First-principles data

Compound & Symmetry & System & Method & Remark & Result & experiment \\
\hline
Y3As2Bi & P-3m1 & P-3m1 order with 33% unlike pairs & PBEsol & - & cell volume per atom 25.8 Å³/atom & - \\
NaCl-type BaS & - & - & HSE06 & - & computed energy band gap 3.11 eV & band gap = 3.81 eV (NaCl type, single crystal, 2 K, indirect, X conduction band to Gamma valence band) \\
Cu5Sn & Cmmm & - & AM05 & - & computed energy band gap 0.00 eV & Cu5Sn (phase not stated): band gap = 0 eV (metallic, no gap) \\
Cd1 O6 Sc2 Si1 & R3 & keeping the CdIn$_{2}$SiO$_{6}$ lattice & r²SCAN & - & nearest-neighbor distance averaged over all atoms 1.920 Å & - \\
LaScAl2O6 & P-3m1 & - & PBEsol & - & threshold energy for strong absorption (10 per micrometer) 4.197 eV; spectral reflectance at 589 nm 13.33 %; refractive index n (λ = 589 nm) 2.150; extinction coefficient at 589 nm 0.000; refractive index n (λ = 193 nm) 2.518; extinction coefficient at 193 nm 1.005 & - \\
Ga1 Na3 & P4/mmm & - & HSE06 & - & D(E) averaged from about 0.2 eV below to about 0.2 eV above E$_{F}$ 0.413 states/eV per atom; avg. Fermi velocity v$_{F}$ 6.823 10⁵ m/s & - \\
Hg1 Mg3 N2 O1 & P4/mmm & - & PBEsol & without LO-TO splitting & highest phonon wavenumber at q = 0 (without LO–TO splitting) 627 cm⁻¹ & - \\
Mg2 Se2 Te5 Zn5 & R3m & - & HSE06 & - & computed smallest direct gap 1.527 eV & - \\
Cd2 Mg1 Y2 Zn2 & P1 & - & r²SCAN & - & volumetric mass density 5.988 g/cm3; nearest-neighbor distance averaged over all atoms 2.747 Å; lattice constant a 5.779 Å; b-axis length 7.441 Å; unit cell dimension c 8.087 Å & - \\
Au2 Hg1 S3 Se1 Si1 & Cm & - & PBEsol+D3(BJ) & - & electron effective mass 0.35 m0 & - \\
Fe1 O3 Ti1 & Pnma & keeping the CdTiO$_{3}$ lattice & PBEsol+DMFT & - & computed energy band gap 1.75 eV & - \\
Ca1 Se2 & Pna2$_{1}$ & - & SevenNet-0 (machine-learned potential) & - & heat of formation -1.27 eV atom⁻¹ & - \\
F3 K2 Li1 Mo1 O3 & R3 & - & PBEsol & - & electron effective mass 2.93 m0 & - \\
Ag1 Cu1 Hg1 S4 Si1 & I-4 & - & PBEsol & - & heat of formation -0.40 eV atom⁻¹ & - \\
ordered Sn$_{0.5}$Ge$_{0.5}$SSe & Cm & +1% biaxial strain parallel to (100) & HSE06+D3 & - & longest center-to-vertex distance in the Ge coordination polyhedron 2.556 Å; out-of-plane strain normal to (100) -0.692 % & - \\
Se4 Ta1 Te2 Ti2 & P3m1 & - & SCAN+rVV10 & - & cell volume per atom 24.7 Å³/atom & - \\
Zn2HgP6F6 & C2/m & - & rVV10 & - & computed energy band gap 0.35 eV & - \\
Bi2 Ge1 Te4 & R-3m & - & r2SCAN+rVV10 & - & computed energy band gap 0.82 eV & band gap = 0.2 eV \\
ordered HfZr$_{0.25}$Ti$_{0.75}$O & Cm & +1.6% biaxial strain parallel to (010), zero out-of-plane strain & TM & - & computed energy band gap 0.00 eV & - \\
Cd1 Ge1 O2 & Cm & - & vdW-DF-C09 & - & harmonic mean of the directional hole effective masses 0.816 m0 & - \\
Co2 Pt5 Zr1 & I4/mmm & AFM, alternating (110) planes & r²SCAN & - & cell volume per atom 15.0 Å³/atom & - \\
As2 B2 C2 La3 & C2/m & - & HSE06 & doubtful: it includes the strain energy of another functional's geometry & heat of formation -0.62 eV atom⁻¹ & - \\
O6 Sc2 Sr3 & I4/mmm & - & WC & - & cell volume per atom 14.8 Å³/atom & - \\
Cl7 In1 Se1 & P1 & external pressure of 2 GPa & HSE06+D3 & - & cell volume per atom 26.2 Å³/atom & - \\
C1 Ga1 Re2 & P6$_{3}$/mmc & external pressure of 5 GPa & CHGNet 0.3.0 (machine-learned potential) & - & cell volume per atom 12.4 Å³/atom & - \\
ordered Sn$_{0.6}$Si$_{0.4}$ & R3m & uniaxial strain ∥ [11-20]: +1.6% & GFN1-xTB (tight binding) & - & cell volume per atom 28.8 Å³/atom & - \\
Se1 Tl2 & P-3m1 & keeping the In$_{2}$Se lattice & MACE-MPA-0 (machine-learned potential) & - & C$_{44}$ 27.92 GPa; Poisson's ratio (Voigt–Reuss–Hill average) 0.358; v$_{L}$ (polycrystal) 2.368 km/s; polycrystalline transverse sound velocity 1.112 km/s; Θ$_{D}$ (elastic) 121.8 K & - \\
Ge5 Mg2 O8 Zn1 & P4mm & external pressure of 2 GPa & HSE06 & - & threshold energy for strong absorption (10 per micrometer) 3.775 eV; spectral reflectance at 589 nm 17.41 %; refractive index n (λ = 589 nm) 2.432; extinction coefficient at 589 nm 0.000; refractive index n (λ = 193 nm) 2.135; extinction coefficient at 193 nm 1.496 & - \\
Cl6 K1 Rb1 Sn1 & I-4 & - & HSE06 & - & electron effective mass 0.63 m0 & - \\
Nb1 Pd2 Pt5 & I4/mmm & - & PET-OMAD-S (machine-learned potential) & - & softest optical mode frequency at q = 0 (negative if unstable) 87.71 cm⁻¹ & - \\
Bi1 Er1 Zr1 & P4/nmm & external pressure of 6 GPa & PBEsol & doubtful: the cells may be in different spin or electronic states, so their differences needn't come from the stated change & net spin moment 0.81 Bohr magnetons per atom & - \\
Kr & Fm-3m & - & HSE06+D3 & - & computed energy band gap 8.64 eV & Kr (solid, Fm-3m): band gap = 11.7 eV \\